GGA-PBE predicts that PbVO3 [No. 99] (biaxially strained by +1.5% in the (001) plane) has a magnetization M of 0.00 μB per atom.
GGA-PBE predicts that YSc3Al2N6 [C2] (-1% biaxial strain in the (001) plane) has a longest N bond length in the first coordination shell of 2.329 Å and a strain component in the direction normal to (001) of 0.406 %.
DFT-LDA predicts that scandium orthotantalate (ScTaO4) [No. 115] (at 8 GPa) has a volume of 9.8 Å3/atom.
AM05 gives Ru5Rh [No. 164] (biaxially strained by -2.4% in the (0001) plane) an electronic DOS in a window of about ±0.4 eV centered on the Fermi energy of 0.867 states/eV per atom, a strain energy per atom of 36.46 meV atom⁻¹ and an average in-plane stress (tensile positive) of -19.39 GPa.
MEAM (force field) predicts that MnFe3Ni12 [No. 123] (biaxially strained by +1.6% in the (001) plane) has a volume of 11.4 Å3/atom.
In experiments on unstrained VCoSi (Pnma), the volume is 12.23 Å³/atom (293 K, diffraction). GGA-PBE predicts that VCoSi [No. 216] (biaxially strained by -2% in the (001) plane) has a volume of 13.0 Å3/atom.
CHGNet 0.3.0 (machine-learned potential) gives HfTi3AlN3 [P-3m1] (+0.5% uniaxial strain along [0001]) a volume of 12.1 Å3/atom.
GGA-PBEsol gives SnSSe [No. 160] ([1-100] axis strained uniaxially by +0.8%) a strain energy per atom of 0.294 meV atom⁻¹ and an axial stress under uniaxial loading (tensile positive) of 0.504 GPa.
HSE predicts that AlTiO3 [P3m1] (at 4.5 GPa) has a maximum atom-resolved spin moment of 0.840 μB.
PET-OMat-S (machine-learned potential) gives Ag5CuSn2 [No. 6] a formation enthalpy of 0.01 eV atom⁻¹.
HSEsol predicts that Ge5SSeTe3 [No. 8] (uniaxial ε_[010] = +3%, ε⊥ = 0) has a calculated minimum direct band gap of 0.997 eV.
r²SCAN gives CuZnCl4 [P-4m2] (remark: doubtful: it includes the strain energy of another functional's geometry) a formation enthalpy of -0.98 eV atom⁻¹.
TPSS gives NaCl-type rubidium iodide (at 1 GPa) (remark: doubtful: it includes the strain energy of another functional's geometry) a H − H(P63/mmc) of -19.55 meV atom⁻¹.
In experiments on Sr3Ru2O7 (I4/mmm), a = 3.89, c = 20.552 Å (Sr3Ti2O7 type). GGA-PBE predicts that Sr3Ru2O7 [I4/mmm] has a unit-cell edge length a of 3.970 Å, a c-axis lattice parameter of 20.44 Å, a calculated density of 5.948 g/cm³, a mean nearest-neighbor separation of 2.136 Å, a minimum first-shell coordination distance d_min of Sr of 2.452 Å and a longest Sr bond length in the first coordination shell of 2.818 Å.
GGA-PBE gives tungsten triselenide (WSe3) [No. 14] (remark: doubtful: it includes the strain energy of another functional's geometry) a formation enthalpy of -0.12 eV atom⁻¹.
PET-OMAD-S (machine-learned potential) gives SnSbCl [No. 156] (remark: doubtful: it relaxed to a cell whose proportions differ from the given one's by over 8%) a volume of 28.3 Å3/atom.
DFT-LDA gives CoPd2Ni [No. 123] (biaxially strained by -1.5% in the (110) plane) an electronic DOS in a window of about ±0.2 eV centered on the Fermi energy of 1.554 states/eV per atom, a spin polarization near the Fermi level of -78.59 % and a maximum atom-resolved spin moment of 1.911 μB.
revPBE gives Si2GeSn [No. 115] (biaxially strained by +2% in the (001) plane) (remark: without LO-TO splitting) an ω_max(Γ) of 356 cm⁻¹.
PET-MAD-S 1.6 (machine-learned potential) gives WMo2N3 [Cmc21] a volume of 10.0 Å3/atom.
GGA-PBEsol predicts that VTiTaC3 [I4mm] (-0.8% biaxial strain in the (001) plane) has a calculated band gap of 0.00 eV.
GGA-PBE predicts that Mn3FeAs4 [Pm] (on the lattice of Mn3FeP4) has a mean nearest-neighbor separation of 2.259 Å and a ⟨d⟩ from the As site to its 8 NNs of 2.405 Å.
PET-OMat-S (machine-learned potential) predicts that FePd3B4 [Pm] has a lowest zone-center optical phonon frequency (negative if imaginary) of 94.04 cm⁻¹.
HSE06@PBE predicts that Si2GeO6 [No. 5] has a calculated band gap of 6.79 eV.
r2SCAN+D3(BJ) gives Ga4TeSe3 [P3m1] a calculated density of 5.145 g/cm³, a mean nearest-neighbor separation of 2.470 Å, a unit-cell edge length a of 3.837 Å and a c-axis lattice parameter of 32.58 Å.
SCAN predicts that Hf2V3N5 [I4/mmm] (on the lattice of Hf2Zr3N5) has an electronic DOS in a window of about ±0.2 eV centered on the Fermi energy of 0.819 states/eV per atom.
MACE-MPA-0 (machine-learned potential) predicts that InSe [Pnnm] (remark: doubtful: it relaxed to a cell whose proportions differ from the given one's by over 8%) has a lowest zone-center optical phonon frequency (negative if imaginary) of 33.19 cm⁻¹.
PET-OMat-S (machine-learned potential) gives LaRh5 [No. 191] a lowest zone-center optical phonon frequency (negative if imaginary) of 35.91 cm⁻¹.
TPSS predicts that FePt3Si4 [No. 146] (remark: doubtful: it includes the strain energy of another functional's geometry) has a formation enthalpy of -0.42 eV atom⁻¹.
MACE-MPA-0 (machine-learned potential) gives Ga5AlN2P4 [No. 8] ([010] axis strained uniaxially by -1%) a strain energy per atom of 0.578 meV atom⁻¹ and an axial stress under uniaxial loading (tensile positive) of -1.054 GPa.
GGA-PBE gives ScFe6Ga6 [Immm] a magnetization M of 0.81 μB per atom.
As measured, PbS (Fm-3m) has an electron mass of 0.1 m_e. r²SCAN gives lead monosulfide (PbS) [No. 194] an electron effective mass m* of 0.31 m₀.
GGA-PBEsol predicts that Sn3N4 [P31c] has an elastic stiffness coefficient c33 of 185.2 GPa and an elastic stiffness coefficient c44 of 42.39 GPa.